First-principles data

DFT-PBEsol run on Ca2Zn4S5Se (space group P3m1) finished: average electronic part of the relative permittivity = 5.592, directionally averaged long-wavelength refractive index = 2.365
HLE16 run on YAsO3 (space group R3m) finished: average electronic part of the relative permittivity = 2.933, directionally averaged long-wavelength refractive index = 1.712, optical anisotropy Δn (n_e − n_o) = -0.109
HLE16 run on Sr2ZnO2Br2 (space group C2/m) finished: average electronic part of the relative permittivity = 2.973, directionally averaged long-wavelength refractive index = 1.724
DFT-PBEsol run on ordered Cd0.5Zn0.5Te (space group Pmc21), sheared by +3% between the [100] and [001] axes (remark: doubtful) finished: average electronic part of the relative permittivity = 8.773, directionally averaged long-wavelength refractive index = 2.962
DFT-PBEsol run on PbZn3Se3Te (space group Pmm2) (remark: doubtful) finished: average electronic part of the relative permittivity = 8.759, directionally averaged long-wavelength refractive index = 2.960
DFT (r2SCAN) run on Rb2Be2Br5Cl (space group Cm) finished: average electronic part of the relative permittivity = 2.685, directionally averaged long-wavelength refractive index = 1.639
r²SCAN+D4 run on ordered MgSe0.25Te0.75 (space group I-42m) finished: average electronic part of the relative permittivity = 4.822, directionally averaged long-wavelength refractive index = 2.196, optical anisotropy Δn (n_e − n_o) = 0.004
DFT-PBEsol run on Mg2C (space group Fm-3m), +2.25% biaxial strain in the (110) plane, other dimensions held (remark: doubtful) finished: average electronic part of the relative permittivity = 9.288, directionally averaged long-wavelength refractive index = 3.048
DFT (r2SCAN) run on Na2LiWO3F3 (space group R3) finished: average electronic part of the relative permittivity = 2.472, directionally averaged long-wavelength refractive index = 1.572, optical anisotropy Δn (n_e − n_o) = -0.105
DFT-PBEsol run on CsRbK4Te2H2 (space group I4/mmm) finished: average electronic part of the relative permittivity = 4.077, directionally averaged long-wavelength refractive index = 2.019, optical anisotropy Δn (n_e − n_o) = 0.003, frequency of the lowest Γ-point optical mode (negative values denote imaginary frequencies) = -25.30 1/cm
r²SCAN+D3(BJ)-ATM run on GaAlS2Se (space group Cm), biaxially strained by +1% in the (100) plane finished: average electronic part of the relative permittivity = 5.231, directionally averaged long-wavelength refractive index = 2.287
DFT-PBEsol run on Mg2Si2P2SbAs (space group P1) (remark: doubtful) finished: average electronic part of the relative permittivity = 10.66, directionally averaged long-wavelength refractive index = 3.265
DFT (LDA) run on MgHfO3 (space group R-3) finished: average electronic part of the relative permittivity = 3.960, directionally averaged long-wavelength refractive index = 1.990, optical anisotropy Δn (n_e − n_o) = -0.151
DFT-PBEsol run on chalcopyrite MgSiP2 (space group I-42d), +0.75% shear strain between [100] and [001] (remark: doubtful) finished: average electronic part of the relative permittivity = 8.890, directionally averaged long-wavelength refractive index = 2.982 [observed: unstrained MgSiP2 (I-42d): electronic permittivity 7.423 (single crystal, in the basal plane, ellipsometry)]
r²SCAN+D3(BJ) run on Rb3WO3F3 (space group R3), +1.5% shear strain between [1-100] and [11-20] finished: average electronic part of the relative permittivity = 2.410, directionally averaged long-wavelength refractive index = 1.552
DFT-PBEsol run on CaClBr (space group P21/m) finished: average electronic part of the relative permittivity = 3.326, directionally averaged long-wavelength refractive index = 1.824
r²SCAN+D3(BJ)-ATM run on ZnGa4P4S (space group R3m) finished: average electronic part of the relative permittivity = 8.530, directionally averaged long-wavelength refractive index = 2.921
DFT-PBEsol run on SnS (space group I4/m) (remark: doubtful) finished: average electronic part of the relative permittivity = 9.789, directionally averaged long-wavelength refractive index = 3.129 [observed: SnS (Pnma): electronic permittivity 14 (single crystal, along c, 300 K, oscillator fit to polarised far-infrared reflectivity); SnS (orthorhombic): refractive index 3.6 (single crystal, infrared, extrapolated to zero wavelength, excluding lattice and free-carrier parts, infrared reflection)]
DFT (r2SCAN) run on Cd6S2TeSe3 (space group Cm) (remark: doubtful) finished: average electronic part of the relative permittivity = 6.493, directionally averaged long-wavelength refractive index = 2.548
DFT (r2SCAN) run on titanite-type CaAlTaO5 finished: average electronic part of the relative permittivity = 3.664, directionally averaged long-wavelength refractive index = 1.914
DFT-PBEsol run on Tl3In2Cl2Br3 (space group Cm) finished: average electronic part of the relative permittivity = 5.724, directionally averaged long-wavelength refractive index = 2.393
DFT-PBEsol run on NaAlTe2 (space group I4/mcm) (remark: doubtful) finished: average electronic part of the relative permittivity = 8.034, directionally averaged long-wavelength refractive index = 2.834
EV93 run on Li2YScSe3S (space group Pm) finished: average electronic part of the relative permittivity = 6.630, directionally averaged long-wavelength refractive index = 2.575
DFT-PBEsol run on Y2InAlN4 (space group P3m1) (remark: doubtful) finished: average electronic part of the relative permittivity = 6.915, directionally averaged long-wavelength refractive index = 2.630
DFT-PBEsol run on Cu2CaGeS4 (space group I-42m) (remark: doubtful) finished: average electronic part of the relative permittivity = 7.898, directionally averaged long-wavelength refractive index = 2.810
DFT-PBEsol run on Sc4Ga3N7 (space group R3m), keeping the Sc4In3N7 lattice (remark: doubtful) finished: average electronic part of the relative permittivity = 10.77, directionally averaged long-wavelength refractive index = 3.282
DFT-PBEsol run on CaIn2O4 (space group P21/m) finished: average electronic part of the relative permittivity = 4.195, directionally averaged long-wavelength refractive index = 2.048
DFT (r2SCAN) run on La4S4TeSe (space group C2/m) finished: average electronic part of the relative permittivity = 5.367, directionally averaged long-wavelength refractive index = 2.317
DFT-PBEsol run on NaMgTlF4 (space group I4mm) finished: average electronic part of the relative permittivity = 2.708, directionally averaged long-wavelength refractive index = 1.646, optical anisotropy Δn (n_e − n_o) = -0.074
DFT (r2SCAN) run on Na3BrI2 (space group I4/mmm) finished: average electronic part of the relative permittivity = 3.014, directionally averaged long-wavelength refractive index = 1.736, optical anisotropy Δn (n_e − n_o) = -0.007
r²SCAN+D3(BJ)-ATM run on CdCN2 (space group R-3m) finished: average electronic part of the relative permittivity = 4.150, directionally averaged long-wavelength refractive index = 2.037, optical anisotropy Δn (n_e − n_o) = 0.651
DFT-PBEsol run on Mg2ZnBN3 (space group P63/mmc) (remark: doubtful) finished: average electronic part of the relative permittivity = 5.001, κ_l,avg (300 K) = 27.54 W/mK, lattice thermal conductivity perpendicular to the c axis at 300 K = 34.36 W/mK, lattice thermal conductivity in the c direction at 300 K = 13.91 W/mK, Tr(κ_L)/3 at 300 K with zero isotopic mass variance = 29.80 W/mK, directionally averaged long-wavelength refractive index = 2.236